Computed values

| formula | symmetry | case | measured | functional | result |
|---|---|---|---|---|---|
| ReCoGe | P-62m | - | - | PBEsol | D_calc 13.82 g cm⁻³; mean nearest-neighbor separation 2.352 angstrom; a-axis length 5.867 angstrom; unit-cell parameter c 3.842 angstrom; average distance from the Re site to its 11 nearest neighbors 2.720 angstrom |
| NbTaCd4O9 | #158 | - | - | r2SCAN | D_calc 7.320 g cm⁻³; mean nearest-neighbor separation 2.037 angstrom; a-axis length 5.573 angstrom; unit-cell parameter c 14.63 angstrom; average distance from the Cd site to its 6 nearest neighbors 2.336 angstrom |
| Pd3Cd4 | Immm | - | - | PBEsol | D_calc 10.68 g cm⁻³; mean nearest-neighbor separation 2.807 angstrom; a-axis length 3.045 angstrom; lattice constant b 3.620 angstrom; unit-cell parameter c 21.71 angstrom; average distance from the Cd site to its 12 nearest neighbors 2.919 angstrom |
| Pt2Ni3Co5 | #38 | - | - | PBEsol | D_calc 12.40 g cm⁻³; mean nearest-neighbor separation 2.473 angstrom; a-axis length 4.075 angstrom; lattice constant b 2.588 angstrom; unit-cell parameter c 21.87 angstrom; average distance from the Pt site to its 12 nearest neighbors 2.560 angstrom |
| Rh8HfMg3 | #156 | - | - | PBEsol | D_calc 9.534 g cm⁻³; mean nearest-neighbor separation 2.649 angstrom; a-axis length 5.094 angstrom; unit-cell parameter c 8.328 angstrom; mean distance between the Rh site and its first-shell neighbors 2.669 angstrom |
| Pd5Li | Cmmm | - | - | r2SCAN | D_calc 10.30 g cm⁻³; mean nearest-neighbor separation 2.713 angstrom; a-axis length 3.846 angstrom; lattice constant b 11.72 angstrom; unit-cell parameter c 3.856 angstrom; average distance from the Li site to its 12 nearest neighbors 2.721 angstrom |
| Pd7Ge | #225 | under biaxial strain of +1.2% in the (001) plane | - | r2SCAN | D_calc 11.35 g cm⁻³; mean nearest-neighbor separation 2.751 angstrom; shortest center-to-vertex distance in the Ge coordination polyhedron 2.751 angstrom; largest Ge–ligand distance in the first coordination shell 2.794 angstrom; strain along the (001) plane normal -1.940 % |
| Ti2SrPbO6 | #123 | - | - | r2SCAN | D_calc 6.673 g cm⁻³; mean nearest-neighbor separation 2.121 angstrom; a-axis length 3.925 angstrom; unit-cell parameter c 7.858 angstrom; average distance from the Pb site to its 12 nearest neighbors 2.794 angstrom |
| Ac2SeH4 | R-3m | - | - | HSE06 | D_calc 7.417 g cm⁻³; mean nearest-neighbor separation 2.573 angstrom; a-axis length 4.217 angstrom; unit-cell parameter c 23.43 angstrom; average distance from the Se site to its 14 nearest neighbors 3.273 angstrom |
| InSe2 | #1 | - | - | HSE06 | D_calc 4.958 g cm⁻³; mean nearest-neighbor separation 2.498 angstrom; a-axis length 4.116 angstrom; lattice constant b 6.409 angstrom; unit-cell parameter c 7.449 angstrom; average distance from the In site to its 4 nearest neighbors 2.620 angstrom |
| Pd5Hf3 | #123 | - | - | r2SCAN | D_calc 12.96 g cm⁻³; mean nearest-neighbor separation 2.772 angstrom; a-axis length 3.418 angstrom; unit-cell parameter c 11.71 angstrom; average distance from the Hf site to its 14 nearest neighbors 3.015 angstrom |
| MoPd3Ni | C2/c | - | - | r2SCAN | D_calc 11.19 g cm⁻³; mean nearest-neighbor separation 2.652 angstrom; a-axis length 4.709 angstrom; lattice constant b 13.54 angstrom; unit-cell parameter c 4.712 angstrom; conventional-cell β 110.5 deg |
| Rn | #225 | - | - | HSE06+D3 | D_calc 4.774 g cm⁻³ |
| LiH | #225 | - | density 0.774 g/cm³ (298 K, X-ray lattice constant), a = 4.083 Å (fcc) | PBEsol | D_calc 0.837 g cm⁻³; mean nearest-neighbor separation 1.990 angstrom; a-axis length 3.980 angstrom; average distance from the Li site to its 6 nearest neighbors 1.990 angstrom |
| Sn2CoPd2Au | #156 | - | - | r2SCAN | D_calc 11.91 g cm⁻³; mean nearest-neighbor separation 2.663 angstrom; a-axis length 4.483 angstrom; unit-cell parameter c 5.658 angstrom; average distance from the Co site to its 11 nearest neighbors 2.825 angstrom |
| BaPdRhGe2 | C2 | - | - | r2SCAN | D_calc 7.423 g cm⁻³; mean nearest-neighbor separation 2.644 angstrom; a-axis length 5.986 angstrom; lattice constant b 17.58 angstrom; unit-cell parameter c 6.949 angstrom; conventional-cell β 115.5 deg |
| Co6TaGe5 | #65 | - | - | r2SCAN | D_calc 9.889 g cm⁻³; mean nearest-neighbor separation 2.496 angstrom; a-axis length 4.088 angstrom; lattice constant b 12.65 angstrom; unit-cell parameter c 5.828 angstrom; mean distance between the Ge site and its first-shell neighbors 2.630 angstrom |
| AlCoPt | #189 | - | - | PBEsol | D_calc 11.86 g cm⁻³; mean nearest-neighbor separation 2.398 angstrom; a-axis length 6.028 angstrom; unit-cell parameter c 3.750 angstrom; minimum Pt–neighbor distance d_min 2.491 angstrom |
| ordered W0.25Mo0.75S1.75Se0.25 | #156 | - | - | r2SCAN+D3(BJ) | D_calc 5.890 g cm⁻³; mean nearest-neighbor separation 2.412 angstrom; a-axis length 3.184 angstrom; unit-cell parameter c 24.89 angstrom; average distance from the W site to its 6 nearest neighbors 2.408 angstrom |
| ReCs2F6 | #164 | - | a = 6.268 Å (single crystal, 100 K, single-crystal X-ray diffraction) | r2SCAN | D_calc 5.540 g cm⁻³; mean nearest-neighbor separation 2.228 angstrom; a-axis length 6.297 angstrom; unit-cell parameter c 4.940 angstrom; average distance from the Re site to its 6 nearest neighbors 1.976 angstrom |
| GaAuCd | #62 | - | - | r2SCAN | D_calc 11.02 g cm⁻³; mean nearest-neighbor separation 2.737 angstrom; a-axis length 6.766 angstrom; lattice constant b 3.986 angstrom; unit-cell parameter c 8.476 angstrom; average distance from the Cd site to its 16 nearest neighbors 3.269 angstrom |
| ordered NbAl0.5Ga0.5 | #22 | - | - | r2SCAN | D_calc 7.042 g cm⁻³; mean nearest-neighbor separation 2.537 angstrom |
| In4O3 | I4/mmm | - | - | r2SCAN | D_calc 7.333 g cm⁻³; mean nearest-neighbor separation 2.401 angstrom; a-axis length 4.953 angstrom; unit-cell parameter c 9.365 angstrom; mean distance between the In site and its first-shell neighbors 2.453 angstrom |
| Pb2OSe | P4/nmm | - | - | HSE06 | D_calc 8.448 g cm⁻³; mean nearest-neighbor separation 2.554 angstrom; a-axis length 4.614 angstrom; unit-cell parameter c 9.407 angstrom; mean distance between the Pb site and its first-shell neighbors 2.434 angstrom |